Crystal & Symmetry & Case & Functional & Bulk modulus K [GPa] & measured \\
\hline
rhombohedral perovskite potassium metaniobate & - & - & PET-OMAD-S (machine-learned potential) & 123 & KNbO3 (orthorhombic, Amm2): bulk modulus = 143 GPa (300 K, isothermal, Murnaghan fit to 12 GPa, high-pressure X-ray diffraction) \\
rock salt magnesium selenide & - & - & GGA-PBE & 61 & bulk modulus = 62.8 GPa (powder, energy-dispersive X-ray diffraction under pressure) \\
rock salt yttrium monoselenide & - & - & PET-OMat-S (machine-learned potential) & 75 & bulk modulus = 82 GPa (powder, high-pressure energy-dispersive XRD) \\
wolfram & #229 & - & GGA-PBE & 307 & bulk modulus = 314 GPa (bcc) \\
magnesium germanium nitride & #160 & +1.2% biaxial strain in the (0001) plane & GGA-PBEsol & 127 & - \\
BaIr$_{2}$P$_{2}$ & #139 & - & GGA-PBEsol & 110 & - \\
AlBPSb & #156 & - & PET-MAD-S 1.6 (machine-learned potential) & 86 & - \\
indium metal & #139 & - & GGA-PBEsol & 45 & bulk modulus = 41.1 GPa (300 K) \\